Computed values

Crystal & Symmetry & System & Method & Remark & Result & observed \\
\hline
hexagonal boron nitride & - & - & LDA & - & cell volume per atom 8.7 Å³/atom & volume = 9.04 Å³/atom (diffraction) \\
ordered Ga$_{0.8}$Al$_{0.2}$P$_{0.4}$Sb$_{0.6}$ & R3m & - & PET-OMat-S (machine-learned potential) & without LO-TO splitting & top zone-centre optical mode 337 cm^-1 & - \\
Rb$_3$FeNi$_2$F$_9$ & P6$_3$/mmc & - & PBE+U & - & unit-cell edge length a 6.009 Å; length of lattice vector c 14.52 Å & - \\
Lu$_2$Ni$_3$Si$_5$ & Ibam & +2% uniaxial deformation along [010] & RPBE & - & density of electronic states g(E) within roughly 0.4 eV on either side of the Fermi level 0.277 states/eV per atom & - \\
R8 silicon & R-3 & -0.5% isotropic strain within the (0001) plane & PBEsol & - & strain energy E$_s$ 0.566 meV atom⁻¹; average of the two in-plane principal stresses (tension taken as positive) -0.996 GPa & - \\
LiCaN & Pnma & -2% isotropic strain within the (001) plane & PBEsol & - & cell volume per atom 13.6 Å³/atom & - \\
β-MnO2 & P42/mnm & -1% biaxial strain in the (001) plane & PBEsol & - & lattice strain Δd/d$_0$ of the (001) planes 0.748 % & - \\
ordered W$_{0.5}$Mo$_{0.5}$Al$_5$ & P312 & - & PBE & - & unit-cell edge length a 4.916 Å; length of lattice vector c 8.886 Å; volumetric mass density 4.908 g cm⁻³; average nearest-neighbor distance ⟨d$_{NN}$⟩ 2.755 Å; smallest first-neighbour distance of molybdenum 2.751 Å; maximum first-shell bond length around molybdenum 2.838 Å & - \\
ordered Hf$_{0.75}$Zr$_{0.25}$O$_2$ & Cmmm & 10 GPa & r2SCAN & - & maximum first-shell bond length around hafnium 2.163 Å; change in cell volume -3.353 % & - \\
ordered Hf$_{0.5}$Zr$_{0.5}$S$_2$ & P1 & - & HSE06 & doubtful: it includes the strain energy of another functional's geometry & ΔE relative to the C2/m ordered structure (33% unlike pairs) 0.055 meV atom⁻¹ & - \\
iron monoaluminide (FeAl) & Pm-3m & -1.2% isotropic strain within the (001) plane & LDA & - & density of electronic states g(E) within roughly 0.2 eV on either side of the Fermi level 1.004 states/eV per atom; average Fermi velocity 3.346 10⁵ m/s; spin polarisation in the vicinity of the Fermi level -72.11 %; max. atomic spin moment m$_s$ 0.738 Bohr magnetons; strain energy E$_s$ 3.086 meV atom⁻¹; average of the two in-plane principal stresses (tension taken as positive) -3.717 GPa & unstrained FeAl (Pm-3m): ordered moment = 0 μB (for Fe) \\
ordered Hf$_{0.25}$Zr$_{0.75}$O$_2$ & C222 & - & PBEsol & - & calculated band gap 3.97 eV & - \\